Calculated properties

Calculations on tetragonal NPdSr in P4$_{2}$/mmc with DFT (r2SCAN) yield a fraction of incident solar radiation absorbed by a flat surface of 55 %, a −ε$_{1}$/ε$_{2}$ at 633 nm of 0.00, a reflectance at 633 nm of 34 % and a luminous transmittance in daylight (10 nm film) of 68 %. With DFT (r2SCAN), we obtain for Li4(O2)F3 in C2/m a density ρ of 2.42 g/cm^3, an energy relative to the most stable decomposition products of 77 meV/atom and a cohesive energy of the solid of 3.99 eV per atom. With DFT (r2SCAN), we obtain for tetragonal AsSSb$_{2}$Th$_{2}$ in P4mm a room-temperature resistivity of 15.5 μΩ-cm. With hybrid DFT (HSE06), we obtain for monoclinic AlN$_{2}$P in Cc a volume of 12.9 Å³/atom. Calculations on orthorhombic CaPdSb in Pnma with DFT (PBE) yield a computed band gap of 0.00 eV. Calculations on Li2TbTl in Fm-3m (temperature: 300, doping: 20) with DFT (PBEsol) (remark: 4f levels left out) yield a conductivity effective mass at an electron concentration of 10²⁰ cm⁻³ and 300 K of 0.37 m_e, a complexity factor N$_{v}$*K* at an electron doping level of 10²⁰ cm⁻³ and T = 300 K of 9.8, an inertial (conductivity) effective mass at 300 K with 10²⁰ holes/cm³ of 0.43 m_e and a p-type Fermi surface complexity factor N$_{v}$*K* at 10²⁰ cm⁻³ and 300 K of 3.7. With DFT (r2SCAN), we obtain for Yb2GaGe2 in P4/mbm a total magnetic moment per atom of 0.00 Bohr magnetons per atom. With DFT (r2SCAN), we obtain for cubic LiSbTl in F$\bar{4}$3m a density ρ of 7.51 g/cm^3, an energy relative to the most stable decomposition products of 136 meV/atom, a cohesive energy of the solid of 2.29 eV per atom and a density of states at the Fermi level of 0.32 per eV per atom. With DFT (r2SCAN), we obtain for KZrSe2 in P63/mmc a total magnetic moment per atom of 0.00 Bohr magnetons per atom. With hybrid DFT (HSE06), we obtain for beta-HfNBr in R-3m a computed band gap of 2.79 eV. With hybrid DFT (HSE06), we obtain for titanium dioxide-II in Pbcn a computed band gap of 4.21 eV. As measured, TiO2 (Pbcn) has an optical gap of 3.18 eV (nanostructure, roughly, taken as an indirect gap, at an unstated temperature, by EELS and diffuse reflectance, on a nanocrystalline powder). With hybrid DFT (HSE06), we obtain for orthorhombic Ba$_{4}$O$_{16}$Si$_{3}$Ti$_{3}$ in Cmc2$_{1}$ a computed E$_{g}$^dir of 5.75 eV. Calculations on tetragonal KP$_{2}$Rh$_{2}$ in I4/mmm with DFT (r2SCAN) yield a density ρ of 5.09 g/cm^3, an energy relative to the most stable decomposition products of -98 meV/atom, a cohesive energy of the solid of 4.55 eV per atom and a density of states at the Fermi level of 0.27 per eV per atom. Calculations on cubic InLi$_{2}$Sc in Fm$\bar{3}$m with DFT (PBE) yield a density ρ of 3.96 g/cm^3, an energy relative to the most stable decomposition products of 15 meV/atom, a cohesive energy of the solid of 2.68 eV per atom and a density of states at the Fermi level of 0.29 per eV per atom. Calculations on tetragonal ordered Cs$_{0.5}$Li$_{0.5}$N$_{3}$ in I$\bar{4}$2d with r2SCAN+rVV10 yield a density ρ of 2.56 g/cm^3, an energy relative to the most stable decomposition products of 40 meV/atom and a cohesive energy of the solid of 4.11 eV per atom. Calculations on orthorhombic CdSe$_{2}$Tl$_{2}$ in Ibam with r2SCAN+rVV10 yield a volume of 30.3 Å³/atom. Calculations on SrS5O16 in P1 with r2SCAN+rVV10 yield a static relative permittivity of 5.5. Calculations on monoclinic Hg$_{3}$Se$_{4}$Tl$_{2}$ in C2/c with r2SCAN+rVV10 yield a static relative permittivity of 22.5. With DFT (r2SCAN), we obtain for orthorhombic Li$_{2}$S$_{4}$SeSi in Pnma a volume of 22.8 Å³/atom. Calculations on rhombohedral BiTe$_{3}$Tl$_{3}$ in R3c with r2SCAN+rVV10 yield a volume of 33.9 Å³/atom. Calculations on monoclinic Au$_{2}$Cl$_{3}$Cs$_{5}$ in P2/m with hybrid DFT (HSE06) yield a computed band gap of 2.61 eV. With DFT (r2SCAN), we obtain for cubic ReSTe in F$\bar{4}$3m an E$_{form}$ of -0.45 eV per atom. Calculations on rhombohedral In$_{2}$LiP$_{2}$ in R$\bar{3}$m with r2SCAN+rVV10 with independent particles and r2SCAN+rVV10's gap yield an electronic contribution to the relative permittivity at the independent-particle level of 10.39 and a polarization-dependent absorption edge shift of 0.50 eV. With DFT (r2SCAN), we obtain for RbIrPbH6 in F-43m a computed band gap of 2.55 eV. With DFT (r2SCAN), we obtain for orthorhombic Ca$_{2}$CdP$_{2}$ in Cmc2$_{1}$ a shear elastic modulus of 34 GPa and a Young's modulus of elasticity of 84 GPa. Calculations on tetragonal ordered LiBeAs$_{0.5}$P$_{0.5}$ in P4/nmm (temperature: 300) with Boltzmann equation in PET-MAD, on a structure that the potential relaxed and DFT didn't yield a mean lattice thermal conductivity κ$_{L}$ at 300 K (BTE, machine learning potential) of 6.21 W/m-K, a MLIP-BTE lattice thermal conductivity κ$_{L}$ in the best-conducting direction at 300 K of 7.79 W/m-K, a lattice contribution to the thermal conductivity at 300 K, minimized over direction (Boltzmann equation, ML interatomic potential) of 3.07 W/m-K, a κ$_{L}$,max/κ$_{L}$,min at 300 K (MLIP, BTE) of 2.54, a MLIP-BTE average κ$_{lat}$ at 300 K with no isotope scattering of 6.27 W/m-K and an average phonon linewidth-to-frequency ratio at 300 K from the Boltzmann transport equation with a machine-learned interatomic potential of 2.9 %. With DFT (r2SCAN), we obtain for trigonal AlLi$_{8}$N in P3m1 a volume of 18.7 Å³/atom. With DFT (r2SCAN), we obtain for cubic As$_{2}$Mn$_{3}$ in Pn$\bar{3}$m a volume of 20.3 Å³/atom. With PBEsol against the same mixture, we obtain for AcNiSb in P63/mmc (compare: mixture) an energy above the competing phase assemblage at the GGA-PBEsol level of -17 meV/atom. Calculations on monoclinic AgNa$_{2}$S$_{3}$Sb in Cm with DFT (r2SCAN) yield an E$_{form}$ of -0.75 eV per atom. With DFT (r2SCAN), we obtain for cubic OSeZr in P2$_{1}$3 an E$_{form}$ of -2.63 eV per atom. Calculations on tetragonal F$_{4}$Li$_{2}$Pb in I$\bar{4}$2m with DFT (r2SCAN) yield a total magnetic moment per atom of 0.00 Bohr magnetons per atom.